DFT results

Q: What does PBEsol give for Zn$_3$HfTi$_2$N$_6$ (space group P3m1)?
A: The calculated band gap E$_g$ is 1.2 eV.

Task: estimate the HSE06 result for titanium(IV) oxide (TiO$_2$) (space group Pbcn).
Answer: cell volume per atom 10 A^3/atom
As measured, TiO2 (P42/mnm) has a volume of 10.38 Å³/atom (diffraction).